Calculated properties

r2SCAN gives Ga1 O4 Ru1 (I4₁md) an average volume per atom of 10.3 Å3/atom.

HSE06 predicts that ordered Cs₂.₅K₀.₅CdO₅N (P1̄) has a calculated minimum direct energy gap of 2.40 eV and a calculated band gap including spin-orbit coupling of 2.40 eV.

r2SCAN predicts that O5 Sn3 V1 (Pmmn) has a maximum local magnetic moment of 0.69 μ_B, a spontaneous magnetization of 0.00 T and an E(lowest non-FM order) − E(FM) of -1 meV per magnetic atom.

r2SCAN+rVV10 gives Mo6 S8 Sn1 (R3̄) a bulk elastic modulus of 70 GPa. As measured, it has a bulk modulus of 84 GPa (high-pressure synchrotron powder diffraction).

G0W0 from r2SCAN gives Sc2GeSe4 (Fd-3m) a calculated difference between the direct and fundamental G0W0 band gaps without excitonic effects of 0.04 eV.

r2SCAN predicts that B2 Ir5 Sc1 Sn1 V1 (Pmc2₁) has an average volume per atom of 13.8 Å3/atom.

r2SCAN+rVV10 gives Au1 Cu1 Ni1 Se1 (Immm) a density of 10.69 g/cc, an energy above the convex hull of competing phases of 160 meV per atom, a cohesive energy per atom of 3.94 eV per atom and a density of states at the Fermi level of 0.23 per eV per atom.

r2SCAN+U predicts that Cs1 Fe1 O2 (P2₁2₁2₁) has a shear modulus of 25 GPa and a modulus of elasticity in tension of 64 GPa.

r2SCAN+rVV10 gives Fe1 Ta2 Te6 (P2₁/m) a maximum local magnetic moment of 2.73 μ_B, a spontaneous magnetization of 0.00 T, an unsigned degree of spin polarisation at EF of 0.00 % and an E(lowest non-FM order) − E(FM) of -55 meV per magnetic atom.

r2SCAN+rVV10 predicts that the (010) Cd1 Li2 Sn1 Te4 surface (Pmn2₁) has an E_vac − E_VBM of 5.50 eV.

r2SCAN gives the (111) surface of TaNb3Be4B4 (Pmm2) a γ_surf of 3.59 J/m².

r2SCAN+rVV10 gives Pt3CTe (P-3m1) a magnetization M of 0.00 μB/atom.